First-principles data

When Mn$_{\mathrm{Sc}}$ (site 3 of 3) in ordered Sc$_{0.875}$Al$_{0.125}$N (space group Cmmm, orthorhombic) (1/14 substitution) is calculated with LDA (remark: doubtful: the moment doesn't fit the electron count, so bands are partly filled on this k-mesh), the net magnetic moment of the simulation cell (spin only) is 2.223 μ_B and the highest spin magnetic moment among all atomic sites is 2.138 μ_B.
We ran HSE06@PBE on hexagonal GaP(10$\bar{1}$0) (6.6 Å thick film) and found that its computed band gap is 2.21 eV. Measurements on GaP (P63mc) find a band gap of 2.19 eV (nanostructure, film, 10 K, photoluminescence excitation).
When MgAl$_2$Si$_2$(11$\bar{2}$0) (space group P$\bar{3}$m1, trigonal) (6.1 Å thick film) is calculated with PBEsol, the work function Φ is 4.70 eV.
When neutral Va$_{\mathrm{Zr}}$ in cubic BaZrO$_3$ (space group Pm$\bar{3}$m, cubic) (supercell size: 40 atoms) is calculated with PW91 (remark: doubtful: the moment doesn't fit the electron count, so bands are partly filled on this k-mesh), the net magnetic moment of the simulation cell (spin only) is 2.994 μ_B and the highest spin magnetic moment among all atomic sites is 0.375 μ_B.
We ran optB88-vdW on a two-dimensional (2D) nanosheet of ordered W$_{0.5}$Mo$_{0.5}$S$_2$ (space group Pm, monoclinic) (1 ML) and found that its CBM depth below vacuum is 4.35 eV.
We ran PBE on Ga substituting for Pb in PbSi2N4 (space group I-42d) (1 in 4) and found that its highest spin magnetic moment among all atomic sites is 0.056 μ_B.
When neutral Va$_{\mathrm{Ni}}$ in NiGaS$_2$Br$_2$ (space group Pmm2, orthorhombic) (supercell size: 24 atoms) is calculated with rVV10, the mean outward displacement of first-shell atoms from the defect site is 0.182 Å and the largest displacement of a host atom is 0.461 Å.
We ran PBEsol on neutral Va$_{\mathrm{P}}$ (4-fold site) in orthorhombic WP$_2$ (tungsten-rich, 36 atoms/cell) and found that its defect formation enthalpy ΔH$_f$ is 2.74 eV.
When WSiGe (space group P3$_2$12, trigonal) is calculated with PBEsol, the lattice constant a is 4.679 Å, the c-axis length is 6.690 Å, the theoretical density is 11.17 g/cm^3, the mean distance to the closest neighbouring atom is 2.602 Å and the shortest interatomic distance is 2.602 Å.
We ran LDA on ScInO3 (space group R-3) (remark: doubtful: it includes the strain energy of another functional's geometry) and found that its enthalpy of formation is -2.83 eV per atom.
We ran PBE on Sb substituting for Ge (site 1 of 2) in GeSe2 (space group Fdd2) (1 in 12) and found that its computed maximum gap around the Fermi energy is 0.610 eV and its computed E$_{gap}$ (HOMO-LUMO) is 0.109 eV. Experimentally, undoped GeSe2 (amorphous) has an optical gap of 2.2 eV (optical absorption).
When Au2AgPd5In2 (space group Pm) is calculated with SevenNet-l3i5 (machine-learned potential), the bulk modulus B is 111 GPa.
We ran SevenNet-l3i5 (machine-learned potential) on RuCoGeSi(100) (space group P2$_1$, monoclinic) (4.6 Å thick film) and found that its surface energy γ is 1.38 J/m^2.
When neutral Va$_{\mathrm{O}}$ (site 5 of 6) in ordered Zr$_{0.75}$Hf$_{0.25}$O$_2$ (space group Pmm2, orthorhombic) (supercell size: 24 atoms) is calculated with HSE06@PBE, the computed maximum gap around the Fermi energy is 3.413 eV and the computed E$_{gap}$ (HOMO-LUMO) is 1.987 eV.
When a slab cut parallel to the (010) plane of SiCO$_4$ (thickness ≈ 8 Å, indices referred to the ordered cell) is calculated with HSE06, the computed minimum direct energy gap is 7.590 eV.
We ran SevenNet-0 (machine-learned potential) on CsCl-type RuSi (space group Pm$\bar{3}$m, cubic) and found that its enthalpy of formation is -0.61 eV per atom. In experiments on RuSi (phase not stated), the formation enthalpy is -67 kJ/mol (298 K).
When neutral Va$_{\mathrm{Sn}}$ in diamond cubic Sn (relative to the pure elements, supercell of 32 atoms) is calculated with PET-MAD-S 1.6 (machine-learned potential), the defect formation enthalpy ΔH$_f$ is 2.03 eV. Experimentally, Sn (I41/amd) has a vacancy formation energy of 0.5 eV (positron annihilation).
When ordered Ga$_{0.25}$Al$_{0.75}$P (space group Cc, monoclinic) is calculated with PBEsol, the enthalpy of formation is -0.53 eV per atom.
When ordered AlP$_{0.5}$As$_{0.5}$(11$\bar{2}$0) (space group P3m1, trigonal) (11.9 Å thick film) is calculated with PBE, the E$_{vac}$ − E$_{VBM}$ is 5.48 eV.
We ran r2SCAN on the (001) surface plane of anhydrite (CaSO$_4$) (space group Cmcm, orthorhombic) (3.5 Å thick film) and found that its CBM depth below vacuum is 1.53 eV.
We ran LDA on NaLiSiH$_6$(110) (space group F$\bar{4}$3m, cubic) (7.5 Å thick film) and found that its CBM depth below vacuum is 3.11 eV.
When D019 Ti3In (space group P63/mmc) is calculated with r2SCAN (remark: doubtful: it includes the strain energy of another functional's geometry), the enthalpy of formation is -0.18 eV per atom.
We ran r2SCAN on neutral N$_{\mathrm{i}}$ in CuCr$_2$Se$_4$ (space group Fd$\bar{3}$m, cubic) (relative to the pure elements, supercell of 28 atoms) (remark: doubtful: it includes the strain energy of another functional's geometry) and found that its defect formation enthalpy ΔH$_f$ is 3.28 eV.
When ordered TaGe$_{0.5}$Si$_{1.5}$(010) (space group Amm2, orthorhombic) (9.3 Å thick film) is calculated with PET-OMat-S (machine-learned potential), the surface energy γ is 1.78 J/m^2.
When ordered RhSi$_{0.5}$Ge$_{0.5}$ (space group Pmc2$_1$, orthorhombic) is calculated with PBE, the DOS near E$_F$ (about ±0.2 eV) is 0.349 states/eV per atom.
We ran PBE on MgZnGaAl$_3$O$_8$ (space group R3m, rhombohedral) (remark: doubtful) and found that its directionally averaged hole effective mass (harmonic mean) is 1.184 m₀.
When Cu2BrCl (space group P-4m2) is calculated with PBE+SOC, the excess enthalpy over a mechanical mixture of F$\bar{4}$3m CuCl and F$\bar{4}$3m CuBr is 4.003 meV atom⁻¹.
We ran PBE+D3(BJ) on Cl substituting for S (site 1 of 3) in WMoS3Te (space group P3m1) (16.7% Cl) (remark: doubtful) and found that its net magnetic moment of the simulation cell (spin only) is 0.114 μ_B and its highest spin magnetic moment among all atomic sites is 0.077 μ_B.
We ran PET-OMAD-S (machine-learned potential) on Ga$_4$PN$_3$ (space group Cm, monoclinic) and found that its V/N is 13.6 Å³/atom.
We ran PBE on KTiSe$_2$(11$\bar{2}$0) (space group R3m, rhombohedral) (5.6 Å thick film) and found that its net spin moment is 0.07 μ_B/atom.
When 4H-Au(0001) (16.8 Å thick film) is calculated with PBE, the DOS near E$_F$ (about ±0.2 eV) is 0.303 states/eV per atom.
We ran PBEsol on CaF$_2$ (space group Fm$\bar{3}$m, cubic) and found that its lattice constant a is 5.399 Å. In experiments on it, a = 5.462 Å (diffraction).